First-principles data

According to HSE06, NbCuO3 (C2/m) (-2% biaxial strain in the (001) plane) has a volume of 13.6 Å³/atom. When unstrained NbCuO3 (C2/m) is measured, the volume is 13.54 Å³/atom (diffraction).

At the LDA level, CoNbSi (P4/nmm) shows a volume of 13.0 Å³/atom.

According to r²SCAN, Cu2CaP (I-4m2) has a volume of 18.1 Å³/atom.

According to r²SCAN, beta-molybdenum digermanide (+0.8% uniaxial strain along [001]) has a volume of 15.1 Å³/atom. As measured, unstrained MoGe2 (Pnma) has a volume of 15.65 Å³/atom (diffraction).

At the TM level, MgAlGaSnAs4 (I-4) shows a volume of 24.7 Å³/atom.

According to HSE06, Pt5Ta (Cmmm) (at 8 GPa) has a volume of 15.0 Å³/atom.

At the r²SCAN level, Al2Cu2NiIrAg2 (P-4m2) shows a volume of 13.7 Å³/atom.

According to LDA, scandium orthoaluminate (P21/m) has a volume of 11.5 Å³/atom. As measured, ScAlO3 (Pnma) has a volume of 9.30 Å³/atom (283 K, diffraction).

According to MACE-MPA-0 (machine-learned potential), HgZnCo2Pt8 (I4/mmm) has a volume of 15.1 Å³/atom.

According to GGA-PBEsol, Nb4GeC2Sb (P-6m2) has a volume of 14.8 Å³/atom.

According to GGA-PBEsol, MnFe2In3 (P4/mmm) has a volume of 16.0 Å³/atom.

According to r²SCAN, Hg6CdS7 (R3m) has a volume of 26.0 Å³/atom.